Calculated properties

We ran hybrid DFT (HSE06) on the C_N defect (next to 1 Al and 3 Ga) in InGa₃Al₂N₆ [#157] (1 in 18) and found that its theoretical maximum gap around the Fermi energy is 2.499 eV, its theoretical HOMO-LUMO gap is 0.000 eV, its net spin magnetisation per cell is 1 Bohr magnetons and its largest atomic spin magnetic moment is 0.262 Bohr magnetons. We ran hybrid DFT (HSE06) on V substituting for W in WMo2Se2Te4 [P-6m2] (1 in 4) and found that its theoretical maximum gap around the Fermi energy is 0.608 eV and its theoretical HOMO-LUMO gap is 0.000 eV. We ran LC-ωPBE on the Fᵢ⁰ defect in YScO₃ (yttrium scandate) [#148] (40-atom cell) (remark: doubtful) and found that its theoretical maximum gap around the Fermi energy is 8.486 eV. Experimentally, YScO3 (phase not stated) has a band gap of 5.8 eV (film, co-sputtered on Ge). When CuCNS [P63mc] is calculated with GW (G0W0@r2SCAN), the theoretical maximum gap around the Fermi energy is 3.279 eV and the theoretical HOMO-LUMO gap is 3.279 eV. In the lab, it shows a band gap of 3.6 eV. When the V_O⁰ defect in SrRuAlO₆ [#149] (27-atom cell) is calculated with hybrid DFT (HSE06), the theoretical maximum gap around the Fermi energy is 0.599 eV, the theoretical HOMO-LUMO gap is 0.599 eV, the net spin magnetisation per cell is 5 Bohr magnetons and the largest atomic spin magnetic moment is 1.145 Bohr magnetons. When wurtzite boron nitride is calculated with DD-r2SCANH, the theoretical maximum gap around the Fermi energy is 7.436 eV and the theoretical HOMO-LUMO gap is 7.436 eV. When BN (phase not stated) is measured, the band gap is 6.4 eV (300 K, indirect). When the Cl_F defect in Fr₂NaRhF₆ [#225] (1 in 18) is calculated with HISS, the theoretical maximum gap around the Fermi energy is 4.990 eV and the theoretical HOMO-LUMO gap is 4.990 eV. We ran DFT (r2SCAN) on In₃Ga₅P₂As₆ [#5] and found that its theoretical maximum gap around the Fermi energy is 0.495 eV and its theoretical HOMO-LUMO gap is 0.495 eV.